DFT results

antifluorite Rb2Se was studied in PET-OMat-S+D3(BJ) (machine-learned potential), where its volume equals 42.5 Å^3/atom. In experiments on it, the volume is 42.97 Å³/atom (diffraction). WMo2 [P-3m1] was studied in LDA, where its volume equals 15.3 Å^3/atom. Within r2SCAN+D3(BJ), c-BN is found to have a volume of 5.8 Å^3/atom. When it is measured, the volume is 5.91 Å³/atom (diffraction). Within SCC-DFTB (tight binding), Ag [Fm-3m] is found to have a volume of 19.3 Å^3/atom. In the lab, it shows a volume of 16.87 Å³/atom (diffraction). Within GGA-PBE, wurtzite SiC is found to have a volume of 10.5 Å^3/atom. Experiment gives it a volume of 10.34 Å³/atom (diffraction). Within PBE+D3(BJ), B2NP [Amm2] (-3% [100] uniaxial strain) is found to have a volume of 10.2 Å^3/atom. NaPF6 [Fm-3m] (+1.5% biaxial strain in the (001) plane) was studied in r²SCAN (remark: doubtful), where its volume equals 14.7 Å^3/atom. Measurements on unstrained NaPF6 (Fm-3m) find a volume of 13.79 Å³/atom (diffraction). Within WC, NiAs-type AuSn is found to have a volume of 22.7 Å^3/atom. When it is measured, the volume is 22.35 Å³/atom (diffraction). Within PET-OMAD-S (machine-learned potential), ScNi [Pm-3m] (12 GPa) is found to have a volume of 13.9 Å^3/atom. As measured, ScNi (Pm-3m) at ambient pressure has a volume of 15.94 Å³/atom (diffraction). Within SevenNet-l3i5 (machine-learned potential), PtRh [R-3m] is found to have a volume of 15.0 Å^3/atom. Within GGA-PBEsol, In2AlAs2Sb [I-4m2] is found to have a volume of 28.2 Å^3/atom. Within r²SCAN, AlB2-type TiB2 (-1.2% [1-100] uniaxial strain) is found to have a volume of 8.4 Å^3/atom. In the lab, unstrained TiB2 (P6/mmm) shows a volume of 8.55 Å³/atom (diffraction). Within PET-OMAD-S (machine-learned potential), LaMg2 [Fd-3m] is found to have a volume of 27.3 Å^3/atom. Experimentally, it has a volume of 28.14 Å³/atom (diffraction). Within GGA-PBE, HfNbN [P4/nmm] is found to have a volume of 14.2 Å^3/atom. Within GGA-PBE, rock-salt SrSe [Fm-3m] is found to have a volume of 31.3 Å^3/atom. When it is measured, the volume is 30.23 Å³/atom (diffraction). Within GGA-PBEsol, rhombohedral Bi [R-3m] is found to have a volume of 34.4 Å^3/atom. In the lab, it shows a volume of 35.38 Å³/atom (diffraction). Within PW91, hcp Hf [P63/mmc] is found to have a volume of 22.4 Å^3/atom. Measurements on Hf (P63/mmc) find a volume of 22.38 Å³/atom (diffraction). ZnGeN2 [R-3m] (biaxial ε_∥ = -0.5%, (0001) plane) was studied in MACE-MPA-0 (machine-learned potential), where its volume equals 10.0 Å^3/atom. In the lab, unstrained ZnGeN2 (Pna21) shows a volume of 11.40 Å³/atom (diffraction). NbV2B6 [R-3m] was studied in GGA-PBEsol, where its volume equals 8.2 Å^3/atom. BeZnSeTe [P3m1] (-0.5% biaxial strain in the (0001) plane) was studied in PET-OMat-S+D3(BJ) (machine-learned potential), where its volume equals 22.0 Å^3/atom. Within LDA, NaSbF6 [Fm-3m] (6 GPa) is found to have a volume of 15.2 Å^3/atom. In the lab, NaSbF6 (Fm-3m) at ambient pressure shows a volume of 17.13 Å³/atom (diffraction). Within GGA-PBEsol, B2 CuPd [Pm-3m] is found to have a volume of 13.0 Å^3/atom. As measured, it has a volume of 13.34 Å³/atom (diffraction). Within r²SCAN, CaNiF3 [Pm-3m] is found to have a volume of 13.4 Å^3/atom. Within GGA-PBEsol, CsCl-type RuSi (+0.75% [110] uniaxial strain) is found to have a volume of 12.3 Å^3/atom.